Calculated properties

Q: What does r2SCAN give for monoclinic barium orthotitanate?
A: The E_f is -3.3 eV/atom.
Measurements on it find a formation enthalpy of -2243 kJ/mol, or -3.321 eV per atom.

Task: estimate the HSE06 result for HfMo2 (Fd-3m, cubic).
Answer: E_f -0.2 eV/atom
In experiments on HfMo2 (Fd-3m), the formation enthalpy is -19.2 kJ/mol, or -0.06633 eV/atom (powder, high-temperature direct synthesis calorimetry).

Task: estimate the SCAN result for fluorite-type lanthanum dihydride (Fm-3m, cubic).
Answer: E_f -0.7 eV/atom
Experiment gives it a formation enthalpy of -201.3 kJ/mol, or -0.6954 eV/atom (cubic, 298 K).

Q: What does HSE06+D3 give for Heusler LiPd2Ge (Fm-3m, cubic)?
A: The E_f is -0.8 eV/atom.

Task: estimate the r2SCAN0 result for CsCl-type CsI (Pm-3m).
Answer: E_f -1.8 eV/atom
Experiment gives CsI (Pm-3m) a formation enthalpy of -83.9 kcal/mol (298 K).

Task: estimate the r2SCAN+rVV10 result for lead metasilicate (P2/c, monoclinic).
Answer: E_f -2.4 eV/atom
As measured, it has a formation enthalpy of -1145 kJ/mol (298.15 K, critical evaluation of thermochemical measurements).

Task: estimate the r2SCAN0 result for nickel orthoborate kotoite.
Answer: E_f -2.3 eV/atom

Q: What does rev-vdW-DF2 give for B2 ScRu (Pm-3m, cubic)?
A: The E_f is -0.5 eV/atom.
In the lab, ScRu (Pm-3m) shows a formation enthalpy of -89 kJ/mol, or -0.461 eV per atom (give or take 0.023, by direct synthesis calorimetry).

Task: estimate the optB88-vdW result for C15 ytterbium dialuminide.
Answer: E_f -0.5 eV/atom

Q: What does revPBE+D3 give for HfPtSn (F-43m, cubic)?
A: The E_f is -0.9 eV/atom.

Task: estimate the r2SCAN0 result for MnP-type nickel monosilicide.
Answer: E_f -0.4 eV/atom
As measured, it has a formation enthalpy of -89.6 kJ/mol (298 K).

Task: estimate the RPBE result for spinel manganese ferrite (Fd-3m, cubic).
Answer: E_f -1.3 eV/atom
In experiments on it, the formation enthalpy is -1226 kJ/mol (cubic, 298 K).